Calculated properties

| formula | symmetry | system | functional | remark | result | experiment |
|---|---|---|---|---|---|---|
| rhombohedral AgCl3Sn | R-3, No. 148 | - | PET-MAD-S 1.6 (machine-learned potential) | without LO-TO splitting | ω_max(Γ) 240 cm-1 | - |
| MnFe3PtNi3 | P4mm | (110) surface, 3.7 Å film | WC | - | E_vac − EF 4.46 eV | - |
| WSTe | - | neutral Te vacancy in a sheet, 48-atom cell | LDA | doubtful | E_vac − E_CBM 5.18 eV | - |
| orthorhombic GaLuO3 | - | (100) slab, 8.3 Å thick layer | r2SCAN | - | E_surf 1.55 J m⁻² | - |
| trigonal CoCu2Ni | P3m1, No. 156 | - | r2SCAN | - | density of electronic states g(E) within roughly 0.4 eV on either side of the Fermi level 0.698 states/eV per atom; degree of spin polarisation around EF -57.33 %; highest spin magnetic moment among all atomic sites 1.970 μB | - |
| Sn2BiSb3Te8 | Cm | neutral Te interstitial, 42-atom cell, from the pure elements | r2SCAN+rVV10 | - | formation enthalpy 1.40 eV | - |
| HfTaCN | P3m1 | (11-20) surface, 7.7 Å film | HSE06 | - | density of electronic states g(E) within roughly 0.2 eV on either side of the Fermi level 0.338 states/eV per atom | - |
| orthorhombic Nb5PtRu6 | Immm, No. 71 | - | PBEsol | - | formation energy -0.25 eV per atom | - |
| orthorhombic AuBaScTe3 | Cmcm, No. 63 | (110) slab, 12.5 Å thick layer | LDA | doubtful: the cells may differ in a second way, such as a distortion that only some of them made, so their differences needn't come from the stated change | E_vac − E_CBM 4.17 eV | - |
| monoclinic Sc3Se2Si | C2/c, No. 15 | (010) slab, 5.7 Å thick layer | HSE06 | doubtful: it includes the strain energy of another functional's geometry | E_surf 1.60 J m⁻² | - |
| monoclinic Cu4Sc3Si4 | C2/m, No. 12 | Pb_{Si} (3-fold site), 1 out of 12 | OFR2 | doubtful: it includes the strain energy of another functional's geometry | energy of substitution 1.60 eV | - |
| trigonal MoNNb | P3m1, No. 156 | Sn_{Nb}, 1 out of 9 | LDA | doubtful: it includes the strain energy of another functional's geometry | energy of substitution 2.41 eV | - |
| delafossite CuO2Sc | R-3m, No. 166 | As_{O}, x_As = 12.5% | LC-ωPBE | doubtful | calculated max. energy gap near EF 5.255 eV | undoped CuO2Sc (3-layer polytype, R-3m): optical gap 3.88 eV (powder, UV-vis absorption spectra) |
| orthorhombic CPRu2Y | Cmcm, No. 63 | (100) slab, 5.6 Å thick layer | HSE06 | - | calculated band gap 0.00 eV | - |
| In8N3P2As3 | Pm | neutral P vacancy (site 2 of 2), 32-atom cell | PBEsol | doubtful: the moment doesn't fit the electron count, so bands are partly filled on this k-mesh | total spin magnetic moment of the cell 0.569 μB; highest spin magnetic moment among all atomic sites 0.031 μB | - |
| Al2MgO4 spinel | Fd-3m, No. 227 | Pt_{Mg}, 1 out of 8 | r2SCAN+rVV10 | - | total spin magnetic moment of the cell 2 μB; highest spin magnetic moment among all atomic sites 1.122 μB | - |
| tetragonal Mg4Zr5 | I4/mmm, No. 139 | - | PBEsol | - | volume 21.7 Å³ per atom | - |
| tetragonal CuPdSn | I4/mmm, No. 139 | (001) slab, 6.8 Å thick layer | HSEsol | - | calculated band gap 0.00 eV | - |
| A15 GeMo3 | - | Hf_{Mo}, 1 out of 24 | HSE06 | - | density of electronic states g(E) within roughly 0.4 eV on either side of the Fermi level 0.393 states/eV per atom | - |
| tetragonal CeCuOTe | P4/nmm, No. 129 | (100) slab, 6.0 Å thick layer | PBEsol | - | average nearest-neighbour interatomic distance 2.362 angstrom; film thickness t from the outermost nuclear positions 4.572 angstrom; min. internuclear distance 2.201 angstrom | - |
| vacancy-ordered double perovskite Cl6Rb2Zr | Fm-3m, No. 225 | neutral H_{i}, 36 atoms per supercell | PBEsol | - | total spin magnetic moment of the cell 1 μB; highest spin magnetic moment among all atomic sites 0.171 μB | - |
| monoclinic NiRhY4 | C2/c, No. 15 | (001) slab, 5.0 Å thick layer | r2SCAN+rVV10 | - | E_surf 1.14 J m⁻² | - |
| tetragonal In2ScY2 | P4/mbm, No. 127 | - | r2SCAN | - | lattice constant a 7.877 angstrom; lattice constant c 4.416 angstrom; D_calc 5.483 g cm⁻³; average nearest-neighbour interatomic distance 3.015 angstrom; min. internuclear distance 2.879 angstrom | - |
| rhombohedral Bi8Pd3Pt | R-3, No. 148 | - | PET-OMAD-S (machine-learned potential) | - | formation energy -0.23 eV per atom | - |
| tetragonal Mo2O6V | P42/mnm, No. 136 | - | AM05 | doubtful: it includes the strain energy of another functional's geometry | formation energy -2.09 eV per atom | - |
| La3Pd2CuIn3 | P-62m | - | HSE06 | - | calculated band gap 0.00 eV | - |
| tetragonal Sb4Zr3 | I4/mmm, No. 139 | - | vdW-DF2 | - | formation energy -0.34 eV per atom | - |
| rhombohedral OZr3 | R-3c, No. 167 | Se_{O}, 1 out of 8 | rSCAN | - | density of electronic states g(E) within roughly 0.4 eV on either side of the Fermi level 0.594 states/eV per atom | - |
| hexagonal Ge3La2Zn6 | P-62m, No. 189 | - | LDA | - | density of electronic states g(E) within roughly 0.4 eV on either side of the Fermi level 0.180 states/eV per atom | - |
| orthorhombic Al2IrLa | Cmcm, No. 63 | (001) slab, 14.6 Å thick layer | r2SCAN | - | E_surf 1.39 J m⁻² | - |
| rhombohedral Ge3Si3Sn | R3m, No. 160 | - | MACE-MPA-0 (machine-learned potential) | - | elastic stiffness constant C44 29.85 GPa; Hill-averaged Poisson ratio 0.292; HV (empirical estimate) 5.026 GPa | - |
| hexagonal AuC2SiTa4 | P-6m2, No. 187 | (11-20) slab, 4.8 Å thick layer | SOGGA | - | density of electronic states g(E) within roughly 0.2 eV on either side of the Fermi level 0.468 states/eV per atom | - |